| formula | space group | lab value | functional | result |
|---|---|---|---|---|
| face-centered cubic cobalt | - | Young's modulus 199.7 GPa (β (fcc), 298 K), C11 225 GPa (298 K), C12 160 GPa (298 K), C44 92 GPa (298 K); Co (P63/mmc): shear modulus 76.5 GPa | MEAM (force field) | polycrystalline shear modulus in the Voigt-Reuss-Hill approximation 88.49 GPa; Young's modulus (Voigt–Reuss–Hill average) 230.6 GPa; elastic modulus C11 279.9 GPa; elastic modulus C12 152.4 GPa; elastic modulus C44 110.2 GPa |
| Ba2HfO4 | I4/mmm | - | PET-MAD-S 1.6 (machine-learned potential) | polycrystalline shear modulus in the Voigt-Reuss-Hill approximation 65.04 GPa; Young's modulus (Voigt–Reuss–Hill average) 164.4 GPa; elastic modulus C11 238.6 GPa; elastic modulus C12 54.42 GPa; elastic modulus C13 65.44 GPa; elastic modulus C33 198.3 GPa |
| hexagonal Ag2GaSn | P-6m2 | - | PET-MAD-S 1.6 (machine-learned potential) | polycrystalline shear modulus in the Voigt-Reuss-Hill approximation 7.43 GPa; Young's modulus (Voigt–Reuss–Hill average) 21.47 GPa; elastic modulus C11 79.38 GPa; elastic modulus C12 58.79 GPa; elastic modulus C13 56.49 GPa; elastic modulus C33 94.38 GPa |
| cubic calcium titanate | Pm-3m | CaTiO3 (perovskite, Pnma): shear modulus 104 GPa (isotropic aggregate value), Poisson's ratio 0.25 | PET-MAD-S 1.6 (machine-learned potential) | polycrystalline shear modulus in the Voigt-Reuss-Hill approximation 113.5 GPa; Young's modulus (Voigt–Reuss–Hill average) 283.4 GPa; elastic modulus C11 361.6 GPa; elastic modulus C12 101.3 GPa; elastic modulus C44 103.5 GPa; νH 0.249 |